Computed values

## CsScH2P2O8 (P21/c), uniaxial strain ε = +3% along [100]
r2SCAN+D3(BJ) results
static dielectric constant ε0: 7.9

## Cu4Zn5 (I4/mmm)
r2SCAN meta-GGA results
formation energy: -0.08 eV per atom

## Hf3Ta2NbN6 (P3m1)
HSE06 hybrid DFT results
calculated electronic band gap: 0.00 eV

## Ti4CuTe8 (F-43m)
PET-OMat-S (machine-learned potential) results
lowest ω_opt(Γ) (< 0 if imaginary): 61.06 cm⁻¹

## FePd4 (I4/m), spins parallel
DFT (PBEsol) results
volume per atom: 14.1 Å³/atom

## chalcopyrite-type CuPN2, (001) in-plane biaxial strain of +2.4%
DFT (PBEsol) results
volume per atom: 9.8 Å³/atom

## barium magnesium tetrafluoride (Cmcm)
HSE06 hybrid DFT results
calculated lowest direct bandgap: 9.452 eV
lab value: BaMgF4 (Cmc21): optical gap 9.5 eV (absorption onset from transmission and excitation spectra)

## Au2AgCu2Zn2 (C2/m)
DFT (PBEsol) results
DOS near EF (about ±0.2 eV): 0.280 states/eV per atom

## La2Hf2O5Se2 (I4/mmm)
AM05 results
calculated lowest direct bandgap: 1.833 eV

## Hf4AlC2Se (P-6m2), +1.5% biaxial strain in the (0001) plane, other dimensions held
PET-MAD-S 1.6 (machine-learned potential) results
strain energy: 7.345 meV per atom
mean in-plane stress σ∥ (positive = tensile): 4.746 GPa

## Ca4Ni4Al (C2/m), (010) in-plane biaxial strain of +0.75%
r2SCAN meta-GGA results
calculated electronic band gap: 0.00 eV

## WNi3 (P63/mmc)
DFT (PBEsol) results
stiffness matrix element C33: 477.4 GPa
stiffness matrix element C44: 83.68 GPa
Poisson's ratio (Hill): 0.326
longitudinal sound velocity vl (polycrystalline): 5.601 km s⁻¹
speed of sound (shear waves, polycrystal): 2.845 km s⁻¹
elastic Debye temperature θD: 420.1 K

## BaYAlO4 (Imma)
DFT (PBEsol) results
hole effective mass mh* harmonically averaged over directions: 1.226 mₑ

## AlSb2GaN4 (I-4)
r2SCAN meta-GGA results
volume per atom: 14.4 Å³/atom

## CoPtSe4 (C2/m)
r2SCAN+rVV10 results
theoretical density: 8.267 g/cc
average nearest-neighbor distance ⟨dNN⟩: 2.402 Å
a-axis lattice constant: 10.04 Å
lattice constant b: 14.52 Å
c: 8.016 Å
lattice parameter β (conventional cell): 128.4 °

## Nb2Se (C2/m)
r2SCAN meta-GGA results
DOS near EF (about ±0.4 eV): 0.554 states/eV per atom